Simulation summary

Compound  Space group  Case  Theory  Remark  Result  experiment
W3AgRh8  P-1  middle pair  r2SCAN+SOC  -  density of states within about 0.4 eV of the Fermi level 0.680 states/eV per atom  -
zirconium indium antimonide ZrInSb2  Amm2  neutral antisite indium on the zirconium sublattice, 24-atom cell, μi = μi(pure element)  BLYP  doubtful: it includes the strain energy of another functional's geometry  formation energy 2.4 eV  -
indium aluminum antimonide In3AlSb4  P3m1  (11-20) facet, 6.8-Å-thick slab  PET-OMAD-S (machine-learned potential)  -  surface energy 0.4 J/m²  -
calcium yttrium copper germanide CaYCu2Ge2  P-3m1  neutral copper-site vacancy, 24-atom supercell  r2SCAN  -  density of states within about 0.4 eV of the Fermi level 0.487 states/eV per atom  -
hafnium zirconium molybdenum nitride HfZrMoN3  P-6m2  tantalum on the zirconium site (site 1 of 2), on 1 of 8 sublattice sites  r2SCAN  -  density of states within about 0.4 eV of the Fermi level 0.496 states/eV per atom  -
V16SiC4  C2/m  -  r2SCAN  -  lattice constant a 10.30 Å; lattice constant b 7.935 Å; lattice constant c 6.645 Å  -
Mo4Se7S  R3m  2D slab, 1 ML  LDA+SOC  doubtful  ionization potential 5.5 eV  -
manganese cobalt selenide MnCo2Se6  C2/m  2D slab, 1 ML  PBEsol+DMFT  -  largest lasting moment of a d shell in the paramagnet 3.026 μB; largest instantaneous moment of a d shell 3.286 μB  -
HfTi2Te6  P-31m  sheet, 2 layers  r2SCAN+D3(BJ)  -  density of states within about 0.2 eV of the Fermi level 0.387 states/eV per atom  -
GaIn5P5Sb  Pmm2  neutral phosphorus-site vacancy (site 4 of 5), 24-atom supercell  LDA  doubtful  net spin moment of the cell 0.178 μB; largest spin moment on one atom 0.036 μB  -
alpha-Sr2CrO4  I4/mmm  (001) surface, 18.8 Å film  r2SCAN+rVV10  -  density of states within about 0.2 eV of the Fermi level 0.438 states/eV per atom; spin polarisation near the Fermi level 100 %; largest spin moment on one atom 1.988 μB  -
copper zirconium selenide Cu2ZrSe3  P21/m  -  r2SCAN+D3(BJ)  -  mean distance from Zr to its 10 nearest neighbours 2.806 Å  -
α-cristobalite silica  -  (001) facet, 7.0-Å-thick slab  r2SCAN  -  calculated smallest direct gap 4.269 eV  bulk SiO2 (P42/mnm): optical gap = 8.75 eV (single crystal, 290 K, optical absorption threshold)
intermetallic Y2Ni3Cu  P63/mmc  neutral nickel-site vacancy, 36-atom cell, μi = μi(pure element)  HSE06  doubtful: it includes the strain energy of another functional's geometry  formation energy 2.0 eV  -
barium lanthanum aluminum sulfide BaLaAlS4  P21/m  tin on the aluminum site, on 1 of 4 sublattice sites  HSE06  -  calculated widest gap near the Fermi level 1.644 eV; calculated gap between filled and empty levels 0.682 eV; net spin moment of the cell 1 μB; largest spin moment on one atom 0.178 μB  -
intermetallic MgLa2Co2  Immm  -  AM05  doubtful: it includes the strain energy of another functional's geometry  formation energy 0.0 eV per atom  -
lanthanum indium telluride La4InTe3  I4/mmm  (100) facet, 12.8-Å-thick slab  PBEsol  -  density of states within about 0.2 eV of the Fermi level 0.462 states/eV per atom  -
barium zinc oxysulfide (BaZnOS)  P3m1  (11-20) facet, 6.0-Å-thick slab  r2SCAN  -  calculated smallest direct gap 2.922 eV  -
beta-Ge3N4  P63/m  Ta substituting for Ge, 1 in 12  vdW-DF2  doubtful: it includes the strain energy of another functional's geometry  substitution energy -1.5 eV  -
copper indium aluminum oxide CuIn4AlO8  F-43m  neutral oxygen-site vacancy (next to 1 Cu and 3 In), 28-atom supercell  r2SCAN  -  density of states within about 0.4 eV of the Fermi level 0.270 states/eV per atom; net spin moment of the cell 0.000 μB; largest spin moment on one atom 0.000 μB  -
SrAgTaS4  P21/m  (001) surface, 7.7 Å film  r2SCAN+D3(BJ)-ATM+SOC  -  electron affinity 3.0 eV  -
Sc2AsSb  C2/m  -  PBEsol  -  volume 22 Å³ per atom  -
Sn2HfS4Se2  C2/m  2D slab, 3-layer  LDA  doubtful: the gap is so narrow that the bands may be inverted  mean electron effective mass 0.58 electron masses  -
tin silicide SnSi3  Cm  -  PET-OMat-S (machine-learned potential)  -  transverse speed of sound in a polycrystal 3.221 km/s; elastic Debye temperature 359.4 K  -